Calculated properties

ReMoW2Se8 (P3m1) by PBE+D3(BJ) -> net magnetization 0.02 μB/atom
AuCo3Sb8 (R-3) by DFT (PBE) -> net magnetization 0.00 μB/atom
Sn3Mn6ScSi3 (P-6m2), +1.2% (0001) biaxial strain by DFT (PBEsol) -> net magnetization 0.90 μB/atom
Zr2Fe3Ga (P63/mmc), +2.4% biaxial strain in the (10-10) plane by DFT-LDA -> net magnetization 0.59 μB/atom
Ca4CrO6 (C2/c) by r2SCAN meta-GGA -> net magnetization 0.18 μB/atom
FeSr2O2Br2 (I4/mmm) by PBE+D3(BJ) -> net magnetization 0.51 μB/atom
ReMo2TaS8 (P3m1) by r2SCAN meta-GGA -> net magnetization 0.06 μB/atom
CrO (P4_2/mmc) by SCAN -> net magnetization 0.00 μB/atom
CoPS3 (C2/m) by HSE06 hybrid DFT -> net magnetization 0.20 μB/atom
Au4Fe (R-3m) by PBE+rVV10L -> net magnetization 0.60 μB/atom [expt.: Au4Fe (alloy, Fm-3m): saturation moment per atom = 0.52 μB (saturation magnetisation at 5 K)]
AlFeBi2O6 (R-3), +1% (0001) biaxial strain by r2SCAN meta-GGA -> net magnetization 0.50 μB/atom
Co3LiO6 (C2/m) by DFT (PBEsol) -> net magnetization 0.20 μB/atom
Ni2PdCo2Fe5 (P4/mmm) by DFT (PBE) -> net magnetization 1.88 μB/atom
La4Al3FeO12 (Im-3m), +1.2% biaxial strain in the (001) plane by DFT (PBE) (remark: doubtful) -> net magnetization 0.05 μB/atom
Ni6FeOs (C2/m), +3% (001) biaxial strain by DFT (PBEsol) -> net magnetization 0.59 μB/atom
AlPd2Mn (Fm-3m), using the MnCu2Al cell parameters by DFT (PBEsol) -> net magnetization 0.96 μB/atom
MnCdTe2 (Cmmm), -1% (100) biaxial strain by HSE06 hybrid DFT -> net magnetization 0.00 μB/atom
SmSbTe (P4/nmm), +3% biaxial strain parallel to (110), zero out-of-plane strain by DFT (PBE) -> net magnetization 1.82 μB/atom
FeBr2 (P-3m1), on the lattice of FeCl2 by r2SCAN+rVV10 -> net magnetization 1.33 μB/atom
CoRh (P3m1), P3m1 ordered phase, 12% dissimilar pairs by DFT (PBEsol) -> net magnetization 0.88 μB/atom
paramelaconite (Cu4O3), +1.2% (001) biaxial strain by DFT-LDA -> net magnetization 0.08 μB/atom
Os4EuSb12 (Im-3), +3% uniaxial strain parallel to [111] by DFT (PBE) -> net magnetization 0.36 μB/atom [expt.: unstrained Os4EuSb12 (Im-3): saturation moment per atom = 0.3529 μB (1.8 K, magnetisation)]
Pt3Fe (R-3m) by DFT (PBEsol) -> net magnetization 0.89 μB/atom [expt.: Pt3Fe (disordered fcc, Fm-3m): saturation moment per atom = 1 μB (disordered by cold working, low temperature)]
Cu5Mn2O6 (P-31m) by r2SCAN meta-GGA -> net magnetization 0.54 μB/atom